Computed values

At the r²SCAN+rVV10 level, RhCu7 (space group Fm-3m) (+2% biaxial strain in the (001) plane) shows a D(E) averaged from about 0.2 eV below to about 0.2 eV above EF of 0.419 states/eV per atom, a strain energy per atom of 3.511 meV/atom and an average of the two in-plane principal stresses (tension taken as positive) of 2.300 GPa.
At the optB86b-vdW level, Zr₄AsSe₅ (space group C2/m) (+2.4% (001) biaxial strain) shows a D(E) averaged from about 0.2 eV below to about 0.2 eV above EF of 0.446 states/eV per atom.
At the MS-PBEl level, Ge₃S₂Te₄ (space group P3m1) (same cell size and shape as Hf₃S₂Te₄) shows a D(E) averaged from about 0.2 eV below to about 0.2 eV above EF of 0.589 states/eV per atom.
At the vdW-DF2 level, CaRhFeP₂ (space group I-4m2) (remark: doubtful: it relaxed to a cell whose proportions differ from the given one's by over 8%) shows a D(E) averaged from about 0.2 eV below to about 0.2 eV above EF of 0.459 states/eV per atom.
At the PBEsol level, TaAu₅ (space group P4/mmm) shows a D(E) averaged from about 0.2 eV below to about 0.2 eV above EF of 0.456 states/eV per atom.
At the optB88-vdW level, BaZnSb2 (space group P4/nmm) shows a D(E) averaged from about 0.2 eV below to about 0.2 eV above EF of 0.157 states/eV per atom.
According to HSE06, TiAgCuAl (space group F-43m) (on the lattice of ScAgCuAl) has a D(E) averaged from about 0.2 eV below to about 0.2 eV above EF of 0.396 states/eV per atom and an average vF of 5.831 10⁵ m/s.
At the TM level, epsilon-TaN (space group P-62m) (uniaxial strain ε = +1% along [1-100]) (remark: doubtful: the average over energy may be far from the value at the Fermi level itself, and can even change the other way) shows a D(E) averaged from about 0.2 eV below to about 0.2 eV above EF of 0.096 states/eV per atom.
According to PBEsol, V₂GaB (space group P6₃/mmc) has a D(E) averaged from about 0.2 eV below to about 0.2 eV above EF of 0.353 states/eV per atom, a Hill shear modulus of 109.8 GPa, a Hill Young's modulus EH of 271.3 GPa, an elastic stiffness c11 of 289.5 GPa, an elastic stiffness c12 of 108.7 GPa and an elastic stiffness c13 of 111.7 GPa.
At the AM05 level, RuNi₅Cu₂ (space group P-6m2) (pressure: 10 GPa) shows a D(E) averaged from about 0.2 eV below to about 0.2 eV above EF of 1.617 states/eV per atom, a spin polarisation of the electronic states near the Fermi level of -62.36 % and a largest single-site spin moment (m_max) of 0.614 μB.
According to r²SCAN+rVV10, Mo2AlN (space group P63/mmc) (+2% biaxial strain in the (11-20) plane) has a D(E) averaged from about 0.2 eV below to about 0.2 eV above EF of 0.570 states/eV per atom.
According to TPSS, NbMo₆ (space group R-3m) (+2.4% (0001) biaxial strain) has a D(E) averaged from about 0.2 eV below to about 0.2 eV above EF of 0.550 states/eV per atom.
At the PBEsol level, rhombohedral LaCuO₃ (+1% (0001) biaxial strain) shows a D(E) averaged from about 0.2 eV below to about 0.2 eV above EF of 0.271 states/eV per atom, a strain energy per atom of 1.607 meV/atom and an average of the two in-plane principal stresses (tension taken as positive) of 2.619 GPa.
According to PBEsol, Mn₅Fe₄Rh (space group P4/mmm) has a D(E) averaged from about 0.2 eV below to about 0.2 eV above EF of 1.119 states/eV per atom, a spin polarisation of the electronic states near the Fermi level of 59.90 %, a largest single-site spin moment (m_max) of 2.619 μB, a MAE (positive for easy axis) of 0.010 meV/atom, a magneto-crystalline anisotropy energy (MAE) per volume (positive values favour an easy axis) of 0.147 MJ/m³ and an orbital moment of the most magnetic element of 0.015 μB.
At the PBEsol level, VW₂Si₆ (space group Immm) (pressure: 12 GPa) shows a D(E) averaged from about 0.2 eV below to about 0.2 eV above EF of 0.287 states/eV per atom.
According to r2SCAN, Ba2Ag4Sn3P (space group P-4m2) (+3% shear strain between [110] and [001]) has a D(E) averaged from about 0.2 eV below to about 0.2 eV above EF of 0.423 states/eV per atom, a strain energy per atom of 1.338 meV/atom and a shearing stress of 0.588 GPa.
According to BEEF-vdW, Pd₂Ni₂GeTa (space group P4mm) has a D(E) averaged from about 0.2 eV below to about 0.2 eV above EF of 0.460 states/eV per atom.
According to PBEsol+SOC, hexagonal close-packed Ni (uniaxial strain ε = +3% along [0001]) has a D(E) averaged from about 0.2 eV below to about 0.2 eV above EF of 1.932 states/eV per atom, a largest single-site spin moment (m_max) of 0.619 μB and a largest single-atom μ_orb (magnitude) of 0.046 μB. As measured, unstrained Ni (Fm-3m) has an ordered moment of 0.6 μB (for Ni, reduced to saturation at 0 K).
At the LDA level, Rh₄Ga₃Ge (space group R3) shows a D(E) averaged from about 0.2 eV below to about 0.2 eV above EF of 0.557 states/eV per atom.
According to r2SCAN, CaRhPtSi₂ (space group I-4m2) has a D(E) averaged from about 0.2 eV below to about 0.2 eV above EF of 0.442 states/eV per atom.
At the PBEsol level, MnNbO₃ (space group R-3c) (FM ordering) shows a D(E) averaged from about 0.2 eV below to about 0.2 eV above EF of 0.357 states/eV per atom, a spin polarisation of the electronic states near the Fermi level of -56.57 % and a largest single-site spin moment (m_max) of 4.201 μB.
According to r²SCAN-L, SnSe (space group P6₃/mmc) (same cell size and shape as SnS) has a D(E) averaged from about 0.2 eV below to about 0.2 eV above EF of 0.202 states/eV per atom and an average vF of 6.755 10⁵ m/s.
According to r²SCAN+SOC, YSn2 (space group I41/amd) has a D(E) averaged from about 0.2 eV below to about 0.2 eV above EF of 0.459 states/eV per atom.
According to LDA, VNi (space group P4/mmm) has a D(E) averaged from about 0.2 eV below to about 0.2 eV above EF of 0.896 states/eV per atom and an average vF of 3.793 10⁵ m/s.
According to GAM, In₂Ga₃As₂Sb₃ (space group R3m) (same cell size and shape as In₂Ga₃P₂Sb₃) has a D(E) averaged from about 0.2 eV below to about 0.2 eV above EF of 0.034 states/eV per atom.
At the WC level, HfIrCu (space group Cmcm) shows a D(E) averaged from about 0.2 eV below to about 0.2 eV above EF of 0.574 states/eV per atom.
At the PBEsol level, MgIrNiGa (space group F-43m) shows a D(E) averaged from about 0.2 eV below to about 0.2 eV above EF of 0.439 states/eV per atom, an average vF of 5.081 10⁵ m/s, a Hill shear modulus of 44.78 GPa, a Hill Young's modulus EH of 123.6 GPa, an elastic stiffness c11 of 187.6 GPa and an elastic stiffness c12 of 163.6 GPa.
According to PBEsol, Co2Pt2Ni (space group Imm2) (-0.75% biaxial strain in the (001) plane) has a D(E) averaged from about 0.2 eV below to about 0.2 eV above EF of 1.124 states/eV per atom, a spin polarisation of the electronic states near the Fermi level of -57.18 %, a largest single-site spin moment (m_max) of 1.787 μB, a strain energy per atom of 1.593 meV/atom and an average of the two in-plane principal stresses (tension taken as positive) of -2.679 GPa.
At the LDA level, Hf3TaP4 (space group P3m1) shows a D(E) averaged from about 0.2 eV below to about 0.2 eV above EF of 0.321 states/eV per atom.
According to HSE06, CaSr₃Pd (space group I4mm) has a D(E) averaged from about 0.2 eV below to about 0.2 eV above EF of 0.693 states/eV per atom, a Hill shear modulus of 10.76 GPa, a Hill Young's modulus EH of 26.48 GPa, an elastic stiffness c11 of 37.40 GPa, an elastic stiffness c12 of 9.85 GPa and an elastic stiffness c13 of 8.32 GPa.
At the vdW-DF-cx level, Sc₆Ga₂N (space group Fm-3m) shows a D(E) averaged from about 0.2 eV below to about 0.2 eV above EF of 0.858 states/eV per atom.
At the M06-SX level, ZrAu₃ (space group Pmmn) shows a D(E) averaged from about 0.2 eV below to about 0.2 eV above EF of 0.318 states/eV per atom.